{"formula": "Sc2TaPt5", "sg": "P4/mmm", "xc": "PBE", "E_form [eV/atom]": -0.92}
{"formula": "Cs2Li2TiS4", "sg": "C222", "xc": "r2SCANh", "E_form [eV/atom]": -1.65}
{"formula": "BaRh2SnGe", "sg": "P4/nmm", "xc": "r2SCAN", "B_0 [GPa]": 95}
{"formula": "NaLiB2O4", "sg": "P21/c", "xc": "r2SCAN+rVV10", "shear modulus [GPa]": 34, "Young's modulus of elasticity [GPa]": 87}
{"formula": "BaMnAs2", "sg": "Cmcm", "xc": "r2SCAN", "V/N [A^3/atom]": 25.5}
{"formula": "CdCN2", "sg": "R-3m", "xc": "r2SCAN+rVV10", "energy release (−ΔE) on reactive uptake of O2 [eV per molecule]": 5.02, "O2 uptake by weight in the first reaction step [%]": 31.5}
{"formula": "LiAcTc2O6", "sg": "R-3", "xc": "r2SCAN", "E_form [eV/atom]": -2.28}
{"formula": "UTaN2", "sg": "P-6m2", "xc": "r2SCAN", "magnetic moment per atom [μB per atom]": 0.69}
{"formula": "matlockite-type BiOI", "xc": "r2SCAN+D4", "V/N [A^3/atom]": 24.9, "experimental value": "volume 24.34 Å³/atom (295 K, diffraction)"}
{"formula": "MnPdF6", "sg": "P312", "xc": "r2SCAN+U", "magnetic moment per atom [μB per atom]": 0.00}
{"formula": "Li9Ti2Ag7", "sg": "P4mm", "xc": "r2SCAN", "E_form [eV/atom]": -0.11}
{"formula": "Tl2BaO4", "sg": "Pnma", "xc": "r2SCAN", "magnetic moment per atom [μB per atom]": 0.00}